Computed values

DFT-r2SCAN predicts that MgCdZn2O4 (P3m1) (+2.25% biaxial strain in the (0001) plane) has an ε<sub>⊥</sub> (normal to the (0001) plane) of -2.310 %. HSE06@PBE predicts that HfGe<sub>2</sub>SiO<sub>8</sub> (Cmmm) has a calculated electronic band gap of 4.16 eV. DFT-PBEsol predicts that cubic Sr<sub>2</sub>ZnMoO<sub>6</sub> (under an applied pressure of 2 GPa) has a calculated electronic band gap of 2.00 eV. As measured, Sr2ZnMoO6 (I4/m) at ambient pressure has a band gap of 2.7 eV (powder, diffuse reflectance). PW91 predicts that Cu<sub>2</sub>TlSe<sub>2</sub> (I4/mmm) has a density of electronic states g(E) within roughly 0.2 eV on either side of the Fermi level of 0.502 states/eV per atom. PBE+D3(BJ) gives rutile WO<sub>2</sub> a calculated electronic band gap of 0.00 eV. PBE+D3(BJ) gives Ta<sub>2</sub>Mo<sub>2</sub>O<sub>11</sub> (R-3m) (under an applied pressure of 4 GPa) a V/N of 14.2 Å^3/atom. PBE+D3(BJ) gives W<sub>2</sub>SSe<sub>3</sub> (C2/m) a calculated direct band gap of 1.278 eV. PET-OMAD-S+D3(BJ) (machine-learned potential) predicts that ZrRuN<sub>2</sub> (R-3m) (-2% (0001) biaxial strain) (remark: without LO-TO splitting) has a highest Γ-point phonon frequency of 641 cm^-1. DFT (LDA) predicts that InGaS<sub>2</sub> (R3m) has a m<sub>e</sub>* of 0.14 mₑ. DFT-PBEsol gives Mn<sub>3</sub>Fe<sub>3</sub>Ga<sub>2</sub> (Amm2) ((010)-plane biaxial strain: +3%, cell clamped out of plane) a ⟨d<sub>NN</sub>⟩ of 2.455 Å, a minimum first-shell coordination distance d<sub>min</sub> of Mn of 2.398 Å and a longest Mn–neighbour distance in the first coordination sphere of 2.741 Å. HSEsol predicts that Al<sub>2</sub>GaInN<sub>4</sub> (P3m1) (+1% (0001) biaxial strain) has a calculated electronic band gap of 2.30 eV. RPBE gives ZnGeN<sub>2</sub> (R3m) a V/N of 12.5 Å^3/atom. As measured, ZnGeN2 (Pna21) has a volume of 11.40 Å³/atom (diffraction).